Experiment gives unstrained AlPO4 (P3121) a volume of 12.89 Å³/atom (diffraction). When AlPO4 in P2_1 (under biaxial strain of -2.4% in the (001) plane) is calculated with PET-OMat-S (machine-learned potential), the volume is 16 Å³ per atom. We ran DFT-LDA on Hf3SiC in Pm-3m and found that its density of states within about 0.2 eV of the Fermi level is 0.671 states/eV per atom. When CdZn5Te6 in Pmm2 is calculated with r2SCAN meta-GGA, the lowest optical phonon at the zone centre (negative if imaginary) is 34.30 cm⁻¹, the mean lattice thermal conductivity at 300 K is 8.310 W/(m K) and the mean lattice thermal conductivity at 300 K with a single isotope of each element is 8.525 W/(m K). When Ni4Al3In5 in P-43m is calculated with MS2, the calculated band gap is 0.0 eV.